Crystal & Symmetry & System & Theory & Hole mass (harmonic mean over directions) [m_e] & observed \\
\hline
3R-MoS2 & R3m & +0.5% biaxial strain in the (0001) plane & DFT-PBEsol & 0.628 & unstrained MoS2 (2H, P63/mmc): hole mass = 0.8 m_e (in the basal plane, 20 K, ARPES) \\
Pb2ZrSnO6 & R3m & biaxial ε∥ = -0.8%, (0001) plane & DFT-PBE & 0.827 & - \\